First-principles data

## HfZrTi2O8 (C222), -1% uniaxial strain along [010]
PBEsol results
largest O–ligand distance in the first coordination shell: 2.151 Å
average transverse strain: 0.309 %

## hcp Au (P63/mmc)
PBEsol results
θ_D from elastic constants: 164.3 K
lab value: Au (Fm-3m): Debye temperature = 164 K (calorimetric, low temperature)

## Cd2SSe (Pmn21), +2.4% shear, axes [100] and [010]
PET-MAD-S 1.6 (machine-learned potential) results
ΔE vs. the undeformed cell: 0.749 meV atom⁻¹
shearing stress: 0.358 GPa

## orthorhombic Ca2Ge, -1.5% biaxial strain parallel to (001)
SCAN results
calculated E_g (direct): 0.502 eV

## Mn2NbMoO8 (Pm)
PBE results
remark: doubtful
DOS within ~0.4 eV of E_F: 0.325 states/eV per atom
largest local spin magnetic moment μ_spin: 3.509 μB

## Re3Sb2S3 (P-62m)
PET-OMAD-S (machine-learned potential) results
remark: without LO-TO splitting
highest optical phonon frequency at Γ: 400 cm⁻¹

## Sc2InN3 (C2/m), C2/m site ordering, fraction of unlike pairs = 44%
MACE-MPA-0 (machine-learned potential) results
average volume per atom: 11.9 A^3/atom

## beta-Ge3N4 (P63/m), started as P63/m
PBEsol results
average volume per atom: 12.4 A^3/atom

## NaO (P63/mmc)
AM05 results
ΔH_f: -0.49 eV per atom
lab value: Na2O2 (P-62m): formation enthalpy = -510.9 kJ/mol (298 K)

## AuSn4 (Ccce), [001] axis strained uniaxially by -1.2%
LDA results
lattice parameter a: 6.529 Å
b lattice parameter: 11.70 Å
lattice parameter c: 6.318 Å
ρ_calc: 9.250 g/cm³
mean nearest-neighbour distance: 2.830 Å
distance from gold to the closest atom in its first coordination shell: 2.830 Å
lab value: AuSn4 (Ccce): a = 6.516 Å (298 K, Bond X-ray diffractometry, on the paper's own axes); unstrained AuSn4 (Aea2): density = 8.931 g/cm³ (297.8 K, specific gravity of alloy at this composition)

## Al2TeSe (R3m)
PBE+D3(BJ) results
calculated band gap: 0.85 eV

## hcp Ag (P63/mmc), +1% axial strain along [0001] at fixed cross-section
PET-OMAD-S (machine-learned potential) results
min. optical phonon freq. at Γ (imag. as negative): 73.20 cm⁻¹

## NbMnFe4 (P-6m2), +2% biaxial strain in the (0001) plane
PET-OMat-S (machine-learned potential) results
ΔE vs. the undeformed cell: 6.988 meV atom⁻¹
half-trace of the in-plane stress tensor (compression negative): 4.648 GPa

## SnTe2O6 (Pa-3)
PBEsol results
calculated band gap: 3.45 eV

## antifluorite Rh2P
r2SCAN results
DOS within ~0.2 eV of E_F: 0.304 states/eV per atom
mean carrier speed at the Fermi energy: 8.983 10⁵ m/s

## Ni4CdGe (P-6m2)
PET-OMat-S (machine-learned potential) results
ΔH_f: -0.01 eV per atom